V3Al (Fm-3m), (110) surface, 4.2 Å film by vdW-DF-C09 => computed E$_g$ 0.00 eV; vs lab value: bulk V3Al (A15, Pm-3n): band gap 0 eV (a metal, no gap)
Li$_4$Ba$_3$Bi$_4$ (C2/m) by PBEsol => average DOS within approximately ±0.4 eV of the Fermi level 0.188 states/eV per atom
Nb2AlC MAX phase (P63/mmc), Ca substituting for Nb, 1 in 16 by PBEsol => average DOS within approximately ±0.4 eV of the Fermi level 0.362 states/eV per atom
L12 Pt$_3$In (Pm$\bar{3}$m), Ta$_{In}$ center, 1 in 8 by PBEsol => average DOS within approximately ±0.4 eV of the Fermi level 0.603 states/eV per atom
GeAs$_2$Te$_4$ (R$\bar{3}$m), I$_{Te}$ center (6-fold site), 1 in 16 by LDA (remark: doubtful: it includes the strain energy of another functional's geometry) => ΔE$_{sub}$ 0.05 eV
Ti4GeN2 (Cmcm), Sn substituting for Ge, 1 in 6 by r2SCAN+D3(BJ) => average DOS within approximately ±0.4 eV of the Fermi level 0.473 states/eV per atom
Y2IrPd3Ga4 (P-4m2), Ag substituting for Ir, 1 in 4 by HSE06 => average DOS within approximately ±0.4 eV of the Fermi level 0.440 states/eV per atom
KNaZnO$_2$(010) slab (C2/c), 9.6 Å film by SCAN+rVV10 => VBM depth below vacuum 2.68 eV
gamma-GaSe, Mg$_{Ga}$ center (site 1 of 2), 1 in 14 by HSE06+D3(BJ) => computed maximum bandgap in the neighbourhood of the Fermi energy 1.366 eV, computed energy separation between the highest filled and lowest empty states 0.000 eV; vs lab value: undoped GaSe (R3m): band gap 2.0 eV
Rb3Li3Zn2CdS6 (F222) by r²SCAN => formation energy from the elements -1.31 eV per atom
NbPd4 (I4/m) by SevenNet-l3i5 (machine-learned potential) (remark: without LO-TO splitting) => ω$_{max}$(Γ) 188 cm⁻¹
CsRbCd8P4Bi2 (C2/m) by PET-OMAD-S (machine-learned potential) => cell volume per atom 27.7 Å³/atom
HfIr$_6$Si$_4$ (P$\bar{6}$m2) by r2SCAN+SOC => average DOS within approximately ±0.4 eV of the Fermi level 0.367 states/eV per atom
HgP$_2$ (Pna2$_1$) by r2SCAN+D3(BJ)+SOC => hole conductivity effective mass (directional harmonic mean) 0.439 m_0
MnNi$_5$, (10-10) film, about 7 Å thick ({11-20} on the underlying hexagonal axes), with Pd for the outermost Ni by HSE06 => total magnetic moment per atom 1.17 μ_B/atom
MnAu$_2$Sn$_6$(001) slab (Immm), 14.3 Å film by PBEsol => E$_{surf}$ 0.54 J/m²
B$_4$PAs$_2$Sb(11$\bar{2}$0) slab (R3m), 8.5 Å film by PBEsol (remark: doubtful: the cell isn't fully relaxed) => computed E$_g$ 0.24 eV
La$_2$Pt$_6$Zn (P$\bar{3}$m1) by PET-MAD-S 1.6 (machine-learned potential) => C$_{44}$ 29.85 GPa, ν$_H$ 0.360, speed of sound (longitudinal, polycrystalline) 3.467 km/s, aggregate shear-wave velocity V$_S$ 1.620 km/s, Debye characteristic temperature from elastic data 202.9 K
Fe$_4$AlSi$_3$ (P4/mmm) by HSEsol => average DOS within approximately ±0.4 eV of the Fermi level 0.153 states/eV per atom
Zr$_8$Ga$_4$CN$_3$ (P$\bar{3}$m1), neutral V$_{N}$ center (site 1 of 2), 48-atom cell, from the pure elements by LDA (remark: doubtful: it includes the strain energy of another functional's geometry) => E$_f$ 5.38 eV
ordered Hf$_{0.25}$Zr$_{0.75}$P (Pm$\bar{3}$m), As$_{P}$ center (next to 2 Hf and 4 Zr), 1 in 16 by r2SCAN+SOC => ΔE$_{sub}$ 0.48 eV
Fr$_4$AuCl$_3$ (Cmmm), neutral Cl$_{Au}$ center, 32-atom cell by CAM-B3LYP => computed maximum bandgap in the neighbourhood of the Fermi energy 6.486 eV, computed energy separation between the highest filled and lowest empty states 6.486 eV
Sr3Zn2Sn4 (C2/m), (110) surface, 8.7 Å film by PBEsol => E$_{surf}$ 0.67 J/m²
LaSc$_3$Lu$_4$S$_{12}$ (Pm) by PBEsol => CBM effective mass 1.43 m_0